When AsB3N2 [C222] (with the lattice vectors of B3N2P) is calculated with GW (G₀W₀@r²SCAN), the calculated bandgap is 1.62 eV.
We ran PBEsol on the barium palladium gold phosphide Ba2PdAuP2 [P-6m2] (at 4 GPa) (remark: doubtful: the average over energy may be far from the value at the Fermi level itself, and can even change the other way) and found that its density of states N(E) averaged over approximately EF ± 0.2 eV is 0.226 states/eV per atom.
We ran r2SCAN on As4B3In4Sb3 [R3m] and found that its density of states N(E) averaged over approximately EF ± 0.4 eV is 0.228 states/eV per atom.
We ran PET-OMAD-S (machine-learned potential) on Ge2La2Se [R-3m] (at 6 GPa) (remark: without LO-TO splitting) and found that its maximum zone-center phonon frequency (no LO-TO splitting) is 229 cm⁻¹.
When S2SeTeZr2 [P3m1] (+1.5% (0001) biaxial strain) is calculated with HSE06+D3(BJ), the calculated bandgap is 0.00 eV.
We ran PBEsol on the Co-Ni compound CoNi5 [P-62m] (with the lattice vectors of CoPd5) and found that its magnetic moment is 0.92 Bohr magnetons per atom.
When Sn (alpha-Sn, diamond structure, Fd-3m) is measured, the highest zone-centre phonon is 197 cm⁻¹ (film, Raman spectroscopy). We ran GFN1-xTB (tight binding) on alpha-Sn (remark: without LO-TO splitting) and found that its maximum zone-center phonon frequency (no LO-TO splitting) is 214 cm⁻¹.
We ran optPBE-vdW on the silver mercury gallium selenide AgHg2GaSe4 [I-42m] and found that its average volume per atom is 28.6 Å³/atom.
We ran HSE06 on Cs2Cu2Cl2IBr [Amm2] (+4.5% uniaxial strain along [001]) and found that its calculated lowest direct bandgap is 3.231 eV, its E(ε) − E(0) is 2.722 meV per atom and its σ (uniaxial, tension positive) is 0.577 GPa.
We ran HSE06 on the Ti-Ru-Pt-Cu compound TiRuPtCu [Pmmm] and found that its calculated bandgap is 0.00 eV.
When CuMoO4-III [P-1] is calculated with PBEsol (remark: not the ground state; without LO-TO splitting), the maximum zone-center phonon frequency (no LO-TO splitting) is 841 cm⁻¹.
When the copper scandium zirconium oxide CuSc2ZrO [P4/mmm] is calculated with mBEEF, the density of states N(E) averaged over approximately EF ± 0.2 eV is 0.514 states/eV per atom.
When BiCa4Cl2P [P2/m] is calculated with r²SCAN+D3(BJ)-ATM (remark: doubtful), the one-third of the trace of the high-frequency dielectric tensor is 5.864 and the directionally averaged long-wavelength refractive index is 2.422.
We ran r2SCAN on Nb3RuMo4 [P4/mmm] (remark: without LO-TO splitting) and found that its maximum zone-center phonon frequency (no LO-TO splitting) is 255 cm⁻¹.
We ran HSE06 on Ag2I4Te [I4/m] (+0.8% (100) biaxial strain) and found that its calculated bandgap is 2.47 eV.
We ran r2SCAN on the Fe-Pb compound FePb2 [I4/mcm] and found that its calculated bandgap is 0.00 eV.